rhombohedral ScBi₂AlO₆ (R3, No. 146) | LDA | elastic stiffness c44 67.47 GPa | Poisson's ratio νH in the Hill approximation 0.288 | aggregate compressional wave velocity VP 5.300 km s⁻¹ | vt (polycrystal) 2.894 km s⁻¹ | θD^el 420.9 K
trigonal Sn₂GeSeTe₂ (P3m1, No. 156) | MACE-MPA-0 (machine-learned potential) | elastic stiffness c44 13.46 GPa | Poisson's ratio νH in the Hill approximation 0.291 | aggregate compressional wave velocity VP 2.649 km s⁻¹ | vt (polycrystal) 1.438 km s⁻¹ | θD^el 153.5 K
trigonal Fe₃Co₁₀Ni (P3m1, No. 156) | MEAM (force field) | elastic stiffness c44 72.06 GPa
tetragonal IrCuAl₄ (I422, No. 97) | PET-MAD-S 1.6 (machine-learned potential) | elastic stiffness c44 21.63 GPa
trigonal VAlSb (P3₁12, No. 151) | PET-OMat-S (machine-learned potential) | elastic stiffness c44 81.32 GPa | highest zone-center phonon frequency of the computed cell 325.2 1/cm
BiSbSe3 (R3m) | PET-OMAD-S+D3(BJ) (machine-learned potential) | elastic stiffness c44 43.57 GPa | Poisson's ratio νH in the Hill approximation 0.284
rhombohedral In₂SeS (R3m, No. 160) | PET-OMat-S+D3(BJ) (machine-learned potential) | elastic stiffness c44 7.25 GPa | Poisson's ratio νH in the Hill approximation 0.289
bcc cobalt | r²SCAN | elastic stiffness c44 156.3 GPa | maximum site-projected spin moment 1.970 μB | Poisson's ratio νH in the Hill approximation 0.283 | aggregate compressional wave velocity VP 6.216 km s⁻¹ | vt (polycrystal) 3.417 km s⁻¹ | θD^el 510.7 K; vs experiment: Co (Im-3m): ordered moment = 1.7 μB (film, for Co); Co (P63/mmc): transverse speed of sound = 3.04 km/s, Debye temperature = 445 K (compiled low-temperature limit); Co (fcc + hcp): Poisson's ratio = 0.32 (polycrystal, cast, mixed 33% fcc and 67% hcp); Co (hcp, P63/mmc): longitudinal speed of sound = 5798 m/s (polycrystal)